DFT results

With r2SCAN+rVV10, we obtain for AgV2O2F5 (space group #139) a formation energy of -2.62 eV per atom.
Calculations on Rb2Pd (space group Fm-3m) with GGA-PBE yield a volume of 46.4 Å³ per atom.
Measurements on MnCoSi (Pnma) find an ordered moment of 2.6 μB (for Mn, 4.2 K, neutron diffraction). Calculations on MnCoSi (space group #46) with r²SCAN yield a largest atomic moment of 3.32 μB, a magnetisation of 1.35 T, a size of the spin polarisation at Fermi level of 35 % and a lead of parallel spins over the best other order of 125 meV per magnetic atom.
Calculations on Al2(HPO4)(H2PO4)(PO4) (space group #1) with r²SCAN yield a calculated least direct gap of 6.23 eV.
Experiment gives NH4Br (solid, Pm-3m) a density of 2429 kg/m³, or 2.429 g/cm³ (293 K). Calculations on NH4Br (space group #215) with r2SCAN+rVV10 yield a density of 2.57 g/cm³, an energy above competing phases of -97 meV/atom and a cohesive energy of 3.20 eV/atom.
With GGA-PBE, we obtain for K2TiS3 (space group #12) a volume of 24.2 Å³ per atom.
Calculations on CaMnInO4 (space group #5) with r²SCAN yield a density of 5.51 g/cm³, an energy above competing phases of 30 meV/atom and a cohesive energy of 5.07 eV/atom.
Calculations on SrMnCrO4 (space group #11) with r²SCAN yield a formation energy of -2.54 eV per atom.